According to SOGGA, the (110) surface of PrCrO4 (I41/amd) (5.1 Å film) has a total magnetic moment per atom of 0.50 μB per atom.
At the r2SCAN+rVV10 level, Fe2P2O7(010) surface (P2_1/c) (t_film = 4.9 Å) shows a specific surface energy of 0.83 J/m².
At the HSE06 level, MgZnO2 (P-42_1m) shows a unit-cell edge length a of 4.564 Å and a lattice parameter c of 9.125 Å.
At the PBEsol level, a neutral Pd vacancy in Sc4CoPd2Zn (R-3m) (32-atom cell, from the pure elements) shows a defect formation energy of 2.18 eV.
According to PBEsol, Au substituting for Ir in RuIr2Si2 (P-3m1) (1 in 12) has a substitutional energy of 0.68 eV.
According to r2SCAN+D3(BJ), phosphorus substituting for selenium (site 1 of 4) in HfSn3Se8 (P-1) (1/16 substitution) (remark: doubtful: the moment doesn't fit the electron count, so bands are partly filled on this k-mesh) has a total magnetic moment per cell of 0.777 μB and a largest atomic spin magnetic moment of 0.214 μB.
According to PBEsol, Sr2AuSb(110) surface (Fm-3m) (t_film = 8.2 Å) has an IP of 3.14 eV.
According to HSE06, vanadium substituting for aluminum in Rh2O3(II)-type Al2O3 (6.25% V-doped) has a unit-cell edge length a of 7.027 Å, a b-axis length of 4.811 Å, a lattice parameter c of 4.951 Å, an average bond length at the dopant site (6 nearest neighbors) of 2.001 Å and a change in cell volume per atom of 1.161 %.
According to PBEsol+DMFT, TiSnSe2Te2 (P2/m) has a largest long-lived d-shell local moment in the paramagnetic state of 0.087 μB, a largest equal-time local magnetic moment of any d shell of 1.475 μB and a quasiparticle mass renormalisation of 1.047.
At the r2SCAN level, Ti3MoIr2(100) surface (Cmmm) (t_film = 4.4 Å) shows a specific surface energy of 2.46 J/m².
According to PBEsol, YbMgSn(10-10) surface (P-62m) (t_film = 6.5 Å) has a work function Φ of 3.36 eV.
According to r2SCAN, Ti substituting for Sb in SbFeO2F2 (C2/c) (1 in 6) (remark: doubtful) has a total magnetic moment per cell of 0.066 μB and a largest atomic spin magnetic moment of 4.079 μB.
At the LDA level, a neutral As vacancy (site 4 of 5) in B6As5Sb (Pm) (48-atom cell) (remark: doubtful: the moment doesn't fit the electron count, so bands are partly filled on this k-mesh) shows a total magnetic moment per cell of 0.866 μB and a largest atomic spin magnetic moment of 0.096 μB.
According to PBEsol, the (110) surface of NbNi2Al3 (P4/mmm) (8.1 Å film) has a work function Φ of 4.54 eV.
According to HSEsol, CdZnO2(010) surface (Pna2_1) (t_film = 3.4 Å) has a theoretical lowest direct bandgap of 3.434 eV.
According to rev-vdW-DF2, SnSb2Te4 (C2/m) has a volume per atom of 32.7 Å3/atom. Measurements on SnSb2Te4 (R-3m) find a volume of 31.94 Å³/atom (diffraction).
According to optB88-vdW, Sb substituting for Se (next to 3 Nb) in NbMoS2Se2 (P3m1) (1 in 8) has a DOS within ~0.4 eV of E_F of 0.351 states/eV per atom.
At the PET-MAD-S 1.6 (machine-learned potential) level, BiInSe3(100) surface (Pnma) (t_film = 4.9 Å) shows a specific surface energy of 0.23 J/m².
According to HSEsol, tungsten substituting for yttrium (17-fold site) in YSi3 (I4/mmm) (1/8 substitution) has a DOS within ~0.4 eV of E_F of 0.322 states/eV per atom.
According to HSE06, Hf4IrAu(110) surface (P4/mmm) (t_film = 9.1 Å) has a work function Φ of 3.95 eV.
According to r2SCAN, orthorhombic Cu2GeSe3(010) surface (Imm2) (t_film = 11.7 Å) has a mean nearest-neighbor separation of 2.348 Å, a film thickness t from the outermost nuclear positions of 9.974 Å and a shortest interatomic contact of 2.322 Å.
At the PBEsol level, HfAgZn(11-20) surface (P-6m2) (t_film = 6.8 Å) shows a mean nearest-neighbor separation of 2.730 Å, a film thickness t from the outermost nuclear positions of 4.741 Å and a shortest interatomic contact of 2.650 Å.
At the r2SCAN+D3(BJ) level, oxygen substituting for nitrogen (site 2 of 5) in Sr3Ga3N5 (P-1) (1/20 substitution) shows a theoretical largest spacing between adjacent energy levels near the Fermi level of 1.742 eV and a theoretical energy of the lowest unoccupied state relative to the highest occupied state of 0.000 eV.
At the r2SCAN level, Co3Ni3GeSi5 (Pmm2) shows a unit-cell edge length a of 2.885 Å, a b-axis length of 3.339 Å, a lattice parameter c of 14.19 Å, a crystallographic density D_x of 6.875 g/cm^3, a mean nearest-neighbor separation of 2.329 Å and a Co–neighbour distance averaged over the 6 closest atoms of 2.365 Å.
At the HISS level, the neutral sulfur vacancy (next to 3 Cr and 1 Cu) in Cu2Cr3AsS8 (R-3m) (28 atoms per supercell) shows a total magnetic moment per cell of 16.23 μB and a largest atomic spin magnetic moment of 2.897 μB.
According to HSE12s, a (11-20) film of LaFe2Si (ca. 8 Å thick, in the ordered crystal's own setting, outermost Fe sites occupied by Os) has a total magnetic moment per atom of 0.73 μB per atom.
At the HSE06 level, the neutral chlorine vacancy in a sheet of ZrBrCl (36 atoms per supercell) shows an IP of 4.39 eV.
According to r2SCAN, Ta2W2C3Si(010) surface (C2/m) (t_film = 4.6 Å) has a DOS within ~0.2 eV of E_F of 0.429 states/eV per atom.
At the r2SCAN level, Pb3CdS2Se2(11-20) surface (R-3m) (t_film = 4.2 Å) shows an IP of 5.16 eV.
At the mBEEF level, Ir substituting for Co (6-fold site) in Hf4Co7Ge6 (Im-3m) (1 in 14) shows a DOS within ~0.4 eV of E_F of 0.477 states/eV per atom.
According to PET-MAD-S 1.6 (machine-learned potential), LuSc3Nb4Si4 (I4mm) has a formation energy per atom of -0.69 eV per atom.
According to r2SCAN-L, La2Pt8NiPd (P-6m2) has a DOS within ~0.4 eV of E_F of 0.750 states/eV per atom and a mixing energy relative to LaPt4Ni and LaPt4Pd in the P6/mmm structure of 17.06 meV atom⁻¹.